When Cu2FeSiTe4 (space group Fmm2) (-0.8% biaxial strain in the (001) plane) is calculated with PBE+U, the calculated E_gap is 0.33 eV.
When rock-salt potassium chloride (space group Fm-3m) is calculated with PBE0@PBE, the calculated E_gap is 7.25 eV. In the lab, KCl (Fm-3m) shows an optical gap of 7.8 eV (lowest absorption peak).
We ran GLLB-SC on Ga4TeSe3 (space group P3m1) (uniaxial strain ε = +0.75% along [11-20]) and found that its calculated E_gap is 0.70 eV.
We ran LDA+U on CuTlF4 (space group Cmmm) (at 1 GPa) and found that its calculated E_gap is 0.00 eV.
When a 2D sheet of Ga4TeSSe2 is calculated with PBE+D4, the calculated E_gap is 1.49 eV.
We ran GW (G0W0@PBEsol) on α-lithium nitride (-1% (0001) biaxial strain) and found that its calculated E_gap is 1.90 eV. Experimentally, unstrained Li3N (P6/mmm) has a band gap of 2.2 eV (300 K).
When post-perovskite CaPtO3 is calculated with LDA, the calculated E_gap is 1.14 eV.
We ran PBE on YTiFe4 (space group F-43m) (remark: doubtful) and found that its calculated E_gap is 0.00 eV.
When tetragonal PbTiO3 (space group P4mm) is calculated with r2SCAN+rVV10+SOC, the calculated E_gap is 2.02 eV.
When Sc3CoC4 (space group Immm) (+1.5% biaxial strain in the (001) plane) is calculated with PBEsol, the calculated E_gap is 0.00 eV. Measurements on unstrained Sc3CoC4 (Immm) find a band gap of 0 eV (a metal, no gap).
When NbTiMo2Si8 (space group Pm) is calculated with PBEsol, the calculated E_gap is 0.00 eV.
We ran LDA on ScBi2GaO6 (space group R-3) (-2% (0001) biaxial strain) and found that its calculated E_gap is 2.27 eV.
We ran PBE on a sheet of SnBiSbTe4 (+3% uniaxial strain in its plane, at right angles to a shortest lattice vector) and found that its calculated E_gap is 0.51 eV.
We ran HSE06@PBE on K2TaNbO6 (space group P4/mmm) and found that its calculated E_gap is 3.49 eV. In the lab, KTa0.5Nb0.5O3 (alloy) shows a band gap of 3.6 eV.
When Mg2Cu3Au (space group R-3m) is calculated with LDA, the calculated E_gap is 0.00 eV.
When Hg2SSe (space group P3m1) (+2% uniaxial strain along [0001], other dimensions held) is calculated with PBEsol, the calculated E_gap is 0.00 eV.
We ran PBEsol on a 2D sheet of WNbSTe3 and found that its calculated E_gap is 0.00 eV.
When IrAl3 (space group P63/mmc) is calculated with rSCAN, the calculated E_gap is 0.00 eV.
When WO2Cl (space group P4/mmm) is calculated with LDA, the calculated E_gap is 0.00 eV.
When B12PbSn (space group P4/mmm) is calculated with LAK, the calculated E_gap is 1.24 eV.
We ran r2SCAN on HfZr2Ti2N5 (space group R3m) (+2.4% (0001) biaxial strain, out-of-plane dimension fixed) and found that its calculated E_gap is 0.00 eV.
We ran GFN1-xTB (tight binding) on 51R-silicon carbide (+3% (0001) biaxial strain) and found that its calculated E_gap is 2.19 eV. In experiments on unstrained SiC (6H), the band gap is 3.0 eV (approximate value).
When HfSn3S8 (space group R-3m) (+1.5% (0001) biaxial strain, out-of-plane dimension fixed) is calculated with PBE0@PBE, the calculated E_gap is 2.30 eV.
We ran r2SCAN on Fe3Co2Ni (space group P-3m1) (+2.25% (0001) biaxial strain) and found that its calculated E_gap is 0.00 eV.
We ran PBE on Au3Ag3Sn2 (space group P4mm) (at 10 GPa) and found that its calculated E_gap is 0.00 eV.
We ran PBE+D3(BJ) on trigonal selenium and found that its calculated E_gap is 0.43 eV. As measured, it has a band gap of 1.8 eV (298 K).
When raspite (lead(II) tungstate) (space group P21/c) is calculated with HSE06, the calculated E_gap is 3.62 eV. In the lab, it shows an optical gap of 3.75 eV (6 K, exciton band from reflectance with Kramers-Kronig analysis).
When Sn3N4 (space group P31c) is calculated with mBJ, the calculated E_gap is 1.52 eV. When Sn3N4 (γ, spinel, Fd-3m) is measured, the band gap is 1.55 eV.
When Al4PAs3 (space group Amm2) is calculated with LDA, the calculated E_gap is 1.23 eV.
We ran PBE on Mo3ReS5Se3 (space group P3m1) (+0.8% (0001) biaxial strain) and found that its calculated E_gap is 0.00 eV.
We ran PBE on corundum-type indium sulphide (+2.4% (0001) biaxial strain) (remark: doubtful: the gap is so narrow that the bands may be crossed or inverted) and found that its calculated E_gap is 0.03 eV. When unstrained In2S3 (beta, tetragonal, I41/amd) is measured, the band gap is 2.0 eV (single crystal, optical absorption).
When Cd2Ti2P3Cl3 (space group C2/m) (at 1.5 GPa) is calculated with PBEsol0, the calculated E_gap is 1.40 eV.